Simulation summary

formula	space group	case	theory	remark	result	experiment
Co₅Al	#189	+1% biaxial strain in the (0001) plane	PBEsol+DMFT	-	max. long-lived d moment (PM state) 0.611 μB; largest unscreened (instantaneous) d-shell local moment 1.540 μB; mass enhancement m*/m 1.978	-
NiAs-type baria	#194	-1.6% biaxial strain in the (11-20) plane	CHGNet 0.3.0+D3(BJ) (machine-learned potential)	-	E_strained − E_unstrained 3.391 meV per atom; mean biaxial stress (tension positive) -1.643 GPa	-
hexagonal La2O2S	P-3m1	-3% uniaxial strain along [1-100]	hybrid DFT (HSE06)	-	computed band gap 3.97 eV	-
BaMgCu	#129	-1% biaxial strain in the (001) plane	DFT (r2SCAN)	-	out-of-plane strain ε⊥ for the (001) orientation 1.327 %	-
Ti₆CuTeSe	#174	-	DFT (PBEsol)	-	enthalpy of formation -0.52 eV per atom	-
Nb2C	P-3m1	-	HSEsol	-	electronic density of states near the Fermi level (within about 0.2 eV) 0.226 states/eV per atom; mean magnitude of the group velocity on the Fermi surface 3.875 10⁵ m/s	-
Sn₄CSi₃	#38	-	DFT (PBEsol)	-	cell volume per atom 24.0 A^3/atom	-
HfZr₂CrC₄	#12	on the lattice of HfTi2CrC4	DFT (PBEsol)	-	magnetic moment 0.10 μB per atom	-
CsCN (caesium cyanide)	#59	-	r2SCAN-L	-	electron effective mass m* 1.00 m_0	-
C₄H₅BrClN₃	#2	-	r2SCAN+D3(BJ)	-	computed band gap 2.58 eV	-
CdZrN₂	#141	+1.5% uniaxial strain along [001], other dimensions held	AM05	-	computed band gap 0.49 eV	-
TiSe₂ (titanium(IV) selenide)	#166	+0.8% biaxial strain in the (0001) plane	r2SCAN+D3(BJ)	-	out-of-plane strain ε⊥ for the (0001) orientation -0.386 %	-
InAu₂Sb	#2	-	DFT (r2SCAN)	-	electronic density of states near the Fermi level (within about 0.4 eV) 0.390 states/eV per atom; relative energy vs. Pm ordering 0.392 meV per atom	-
Zr3Ta3Si4	Amm2	-	PET-OMat-S (machine-learned potential)	-	bulk elastic modulus 170 GPa	-
BaTiAs₂O₈	#12	-	DFT (r2SCAN)	-	cell volume per atom 14.8 A^3/atom	-
Ti₄WC₄N	#166	-	hybrid DFT (HSE06)	-	computed band gap 0.00 eV	-
La₅AgS₈	#82	+1.6% biaxial strain in the (100) plane, other dimensions held	DFT (PBEsol)	doubtful	directionally averaged hole effective mass (harmonic mean) 1.087 m_0	-
Na2TlInCl4	Imma	on the lattice of Na2TlInBr4	hybrid DFT (HSE06)	-	computed direct band gap 4.077 eV	-
Sc5GaN6	P4/mmm	-	TPSS	-	cell volume per atom 11.2 A^3/atom	-
Sr₃Fe₂PbO₉	#164	-	DFT (PBEsol)	-	electronic density of states near the Fermi level (within about 0.4 eV) 0.318 states/eV per atom; spin polarization P close to the Fermi level -38.83 %; highest spin moment of any atom 2.625 μB	-
fluorite-type PtSn₂	#225	+1.5% biaxial strain in the (111) plane	HISS+SOC	-	electronic density of states near the Fermi level (within about 0.2 eV) 0.279 states/eV per atom; mean magnitude of the group velocity on the Fermi surface 9.394 10⁵ m/s; E_strained − E_unstrained 5.144 meV per atom; mean biaxial stress (tension positive) 2.424 GPa	-
CoPt5Si3	I-4m2	-	DFT (r2SCAN)	-	cell volume per atom 14.8 A^3/atom	-
ScIrCoGe	#216	on the lattice of ScIrCoSn	DFT (r2SCAN)	-	electronic density of states near the Fermi level (within about 0.2 eV) 0.364 states/eV per atom; mean magnitude of the group velocity on the Fermi surface 4.900 10⁵ m/s; spin polarization P close to the Fermi level 56.59 %; G_VRH 35.88 GPa; polycrystalline Young's modulus (Hill) 95.96 GPa; elastic constant C11 140.8 GPa	-
PdAu₄	#71	-	PBEsol+DMFT	-	max. long-lived d moment (PM state) 0.017 μB; largest unscreened (instantaneous) d-shell local moment 0.618 μB; mass enhancement m*/m 1.012	-
ZrTiO4	P-421m	+1% uniaxial strain along [001]	DFT (LDA)	-	directionally averaged hole effective mass (harmonic mean) 2.163 m_0	-
Lu₂Ge₂O₅	#164	-	DFT (LDA)	-	electron effective mass m* 0.36 m_0	-
AlCo₂Cu₅	#12	-	PET-OMat-S (machine-learned potential)	-	enthalpy of formation 0.02 eV per atom	-
MnOs₄Co₂Pd	#139	-	MACE-MPA-0 (machine-learned potential)	-	enthalpy of formation 0.43 eV per atom	-
C4H5BrN2O	P-1	-	PET-MAD-S 1.6+D3(BJ) (machine-learned potential)	-	cell volume per atom 10.8 A^3/atom	volume 11.53 Å³/atom (293 K, diffraction)
Na2CO3	P63/mmc	-1.5% biaxial strain in the (0001) plane	PET-OMat-S (machine-learned potential)	-	cell volume per atom 12.6 A^3/atom	unstrained Na2CO3 (C2/m): volume 11.56 Å³/atom (295 K, diffraction)
Li2HfF6	P-31m	-	QSGW	doubtful: the step to a band edge, which was taken from another method's bands, may not hold here	computed direct band gap 13.78 eV	-
C₂N₂O₆S₂	#15	at 3 GPa	rVV10	-	lowest zone-center optical phonon frequency (negative if imaginary) 68.79 1/cm	-